formula & symmetry & theory & result & experiment \\
\hline
KCaAlTe3 & Cmcm, no. 63 & r²SCAN+rVV10 shifted to the HSE06 gap & long-wavelength limit of the optical refractive index n∞ 2.36; electronic dielectric constant 5.55; optical constant n at 589 nm 2.54; double refraction at long wavelengths 0.063; Δn(589 nm) 0.071; energy at which direct absorption first reaches 1 per micrometre 2.51 eV & - \\
HoPd2Si & Pnma, no. 62 & r²SCAN & real dielectric function ε1(633 nm) 3.1; imaginary relative permittivity (2nk) at 633 nm 23 & - \\
HfZrPd4In2 & P-6m2 & r²SCAN & average atomic basin volume of hafnium from Bader analysis 14.9 Å^3; average atomic basin volume of zirconium from Bader analysis 14.8 Å^3; average atomic basin volume of palladium from Bader analysis 20.3 Å^3; average atomic basin volume of indium from Bader analysis 18.3 Å^3 & - \\
BaNp6F25 & R-3m, no. 166 & r²SCAN+U & ρλ figure of merit along the worst transport axis 262 ×10⁻¹⁶ Ω m²; current spin polarization 100 % & - \\
Y4Ni4Al & C2/m, no. 12 & r²SCAN & Drude plasma energy ħΩ_p 3.23 eV; Fermi velocity vF (rms) 3.14 ×10⁵ m/s; ρλ 16.1 ×10⁻¹⁶ Ω m²; minimum unscreened plasma frequency 2.44 eV; maximum plasma frequency 4.21 eV; resistivity–mean free path product along the best axis 10.4 ×10⁻¹⁶ Ω m² & - \\
EuZn2As2 & P-3m1, no. 164 & r²SCAN & site-resolved magnetic moment (Eu) 6.83 μ_B & ordered moment = 7.33 μB (single crystal, for Eu, 4 K, single-crystal neutron diffraction) \\
NiPdSi2 & Pmc21 & r²SCAN & imaginary part of the dielectric constant due to interband transitions at 0.5 eV 49; imaginary part of the dielectric constant due to interband transitions at 0.75 eV 26; imaginary part of the dielectric constant due to interband transitions at 1 eV 18; imaginary part of the dielectric constant due to interband transitions at 1.25 eV 13; imaginary part of the dielectric constant due to interband transitions at 1.5 eV 15; imaginary part of the dielectric constant due to interband transitions at 2 eV 19 & - \\
Na2UNbO6 & P4mm & HSE & maximum absolute local magnetic moment on U (atomic-sphere integration) 0.87 μ_B & - \\
NaBaCr2F9 & P2_1/c, no. 14 & r²SCAN+U & absolute value of eQV_zz/h at the barium nucleus 31.8 MHz; highest Ba NQR frequency 16.1 MHz & - \\
ordered TiI1.5Cl0.5 & Pmn2_1, no. 31 & HSE & computed band-gap energy 2.5 eV & - \\
VW2Mo & F-43m, no. 216 & r²SCAN & average atomic basin volume of vanadium from Bader analysis 10.2 Å^3; average atomic basin volume of tungsten from Bader analysis 17.3 Å^3; average atomic basin volume of molybdenum from Bader analysis 15.8 Å^3 & - \\
TiPd2 & Immm, no. 71 & r²SCAN & K0 178 GPa & - \\
C8HF7N2 & P3_2, no. 145 & r²SCAN+rVV10 & electron effective mass for density of states calculations 11 m₀; NC (300 K) 9.4e+20 per cm³; CB1–CB2 separation 0.00 eV; hole effective mass mh* 18 m₀; hole DOS effective mass 13 m₀; effective density of states at the valence band edge at room temperature 1.2e+21 per cm³ & - \\
Mg3TiPt4 & P4/mmm, no. 123 & r²SCAN & formation energy -0.9 eV per atom & - \\
BaBiSe2F & P4/nmm & r²SCAN + spin-orbit coupling & SOC-induced valence-band spin splitting 0.00 meV; valence-band spin-splitting constant 0.00 eV Å; spin-splitting energy ΔE (CB) 0.00 meV; spin-splitting strength α in the conduction band 0.00 eV Å & - \\
Y4RuIr2 & R-3m & r²SCAN & principal component of the electric field gradient at the ruthenium site 0.59 ×10²¹ V/m²; electric field gradient asymmetry η at the ruthenium nucleus 0.00; absolute value of eQV_zz/h at the ruthenium nucleus 6.57 MHz; highest Ru NQR frequency 1.97 MHz & - \\